monoclinic TiAg₂BaF₈ (P2/m, No. 10), (100)-plane biaxial strain: +0.75% / r²SCAN (remark: without LO-TO splitting) / ω_max(Γ): 590 1/cm
double perovskite YBa₂SbO₆ / HSE / computed direct gap Eg,dir: 5.676 eV
trigonal Ge₃S₂Se₄ (P3m1, No. 156) / DFT-LDA / formation enthalpy: -0.21 eV atom⁻¹
PtSe2 (Pnnm) / MS0 / atomic volume: 20.6 Å³/atom [lab value: PtSe2 (P-3m1): volume 20.18 Å³/atom (diffraction)]
tetragonal AlGa₂InAs₄ (P4̄2m, No. 111) / MACE-MPA-0 (machine-learned potential) / atomic volume: 25.1 Å³/atom
NiCu2Al (P4/mmm) / HSE / density of electronic states g(E) within roughly 0.2 eV on either side of the Fermi level: 0.297 states/eV per atom / Fermi-surface average of vF: 8.865 10⁵ m/s
YSc3O6 (R-3) / GGA-PBEsol / formation enthalpy: -3.56 eV atom⁻¹
trigonal Zr₂PbBa₃O₉ (P3̄m1, No. 164) / MACE-MPA-0 (machine-learned potential) / formation enthalpy: -2.87 eV atom⁻¹
trigonal ZrSSe (P3m1, No. 156) / r2SCAN+D3(BJ) / highest zone-center phonon frequency of the computed cell: 313.3 1/cm
L12 Pd₃Ti (Pm3̄m, No. 221), (001)-plane biaxial strain: -1% / GGA-PBEsol / frequency of the lowest Γ-point optical mode (negative values denote imaginary frequencies): 139.3 1/cm
TiCrMo (Imma) / GGA-PBEsol (remark: without LO-TO splitting) / ω_max(Γ): 398 1/cm
monoclinic I₂Br (C2, No. 5), [010] axis strained uniaxially by +2% / vdW-DF-C09 / frequency of the lowest Γ-point optical mode (negative values denote imaginary frequencies): 34.58 1/cm
tetragonal NbAgK₂O₄ (I4̄, No. 82) / DFT-LDA (remark: doubtful: it includes the strain energy of another functional's geometry) / formation enthalpy: -2.07 eV atom⁻¹
monoclinic Ag₂Rb₃KSb₂ (Pm, No. 6) / GGA-PBEsol (remark: doubtful) / mean electronic dielectric constant ε∞: 7.162 / n∞ (orientational average): 2.676
monoclinic NbLuO₄ (P2/c, No. 13) / r²SCAN / mean electronic dielectric constant ε∞: 4.693 / n∞ (orientational average): 2.166
BaMg2AgAl (I4mm) / r²SCAN / ρph(300 K) in the ab plane: 49.47 μΩ·cm / c-axis resistivity due to electron-phonon scattering at 300 K: 26.31 μΩ·cm / e-ph coupling constant: 0.462 / electron mean free path at 300 K: 6.804 nm
tetragonal Sr₂SSe (P4/mmm, No. 123), (110)-plane biaxial strain: -2.25% / PET-OMat-S+D3(BJ) (machine-learned potential) / strain energy per atom: 12.27 meV per atom / avg. in-plane stress (+ = tension): -3.284 GPa
InGa2N3 (I-4m2) / DD-RSH-CAM (remark: doubtful: the k-mesh, or the interpolation on it, may be too coarse) / computed band gap: 1.81 eV
PbAl2S4 (I422) / GGA-PBEsol / frequency of the lowest Γ-point optical mode (negative values denote imaginary frequencies): 14.76 1/cm / mean electronic dielectric constant ε∞: 7.353 / n∞ (orientational average): 2.712 / Δn (ne − no): -0.120
rhombohedral BiAlO3 (R3c) / DFT-LDA / formation enthalpy: -2.46 eV atom⁻¹
trigonal Hg₂Mg₂SeTe₃ (P3m1, No. 156) / MVS / CBM effective mass: 0.19 mₑ
hexagonal CdCaAsH (P6₃mc, No. 186), under uniaxial strain of +1.5% in the [112̄0] direction, other dimensions fixed / HSE / computed direct gap Eg,dir: 1.805 eV / strain energy per atom: 1.324 meV per atom / uniaxial stress (tension positive): 1.439 GPa
LaRuGe3 (I4mm) / HSE / computed band gap: 0.00 eV
orthorhombic CuAuNi₂ (Cmmm, No. 65) / DFT-LDA / density of electronic states g(E) within roughly 0.2 eV on either side of the Fermi level: 1.250 states/eV per atom / DOS spin polarization near EF: -19.10 % / largest local spin magnetic moment μ_spin: 0.117 Bohr magnetons